Within AM05, a Cl dopant on a S site (Cl_S) (7-fold site) in Na₂PtS₂ (Cmc2₁, No. 36) (1/12 substitution) is found to have a total spin moment ms of the cell of 0.999 Bohr magnetons and a maximum local spin moment of 0.210 Bohr magnetons.

When CdTe (F-43m) is measured, the ionisation energy is 5.8 eV ((110) face). The (110) surface of CdTe (Pbca) (9.0 Å film) was studied in DFT (PBEsol), where its ionization potential (IP) equals 5.55 eV.

Au₃Ca₆CuPd₂ (Cmmm, No. 65) was studied in vdW-DF3-opt1, where its formation energy per atom equals -0.68 eV/atom.

Al₃GeMn₃Si₂ (Fmm2, No. 42) was studied in DFT (PBEsol), where its bulk modulus K equals 176 GPa.

CuMn₂Sn₂ (Pmma, No. 51) was studied in hybrid DFT (HSE06), where its formation energy per atom equals 0.03 eV/atom.

Within DFT (r2SCAN), Ag₇Cu₂ (P1̄, No. 2) is found to have an a of 4.933 angstrom, a b of 4.941 angstrom, a length of lattice vector c of 6.194 angstrom, a ρ of 10.14 g/cc, an average nearest-neighbor distance ⟨dNN⟩ of 2.712 angstrom and a shortest nearest-neighbor distance of 2.667 angstrom.

Ge₂NiRuTi₂(100) (Pmn2₁, No. 31) (film 5.7 angstroms in thickness) was studied in PET-OMat-S (machine-learned potential) (remark: doubtful: the cells may differ in a second way, such as a distortion that only some of them made, so their differences needn't come from the stated change), where its surface energy per unit area equals 1.91 J/m^2.

Within DFT (r2SCAN), La2SnO5 (Pbam) is found to have a formation energy per atom of -3.01 eV/atom.

Within DFT (r2SCAN), Mn2TiS4 (Cm) (remark: doubtful; without LO-TO splitting) is found to have an ω_max(Γ) of 343 cm⁻¹.

Within DFT (PBEsol), a Mn dopant on a Zr site (Mn_Zr) in pyrochlore La₂O₇Zr₂ (1/8 substitution) is found to have a substitution energy E_sub of 5.69 eV.

Within DFT (PBEsol), Nb₄SiZn (P4/mcc, No. 124) is found to have a lowest zone-centre optic mode frequency (negative when imaginary) of 125.7 cm⁻¹.

Bi₃PRh₄S₄ (R3, No. 146) was studied in DFT (r2SCAN), where its average volume per atom equals 18.8 Å3/atom.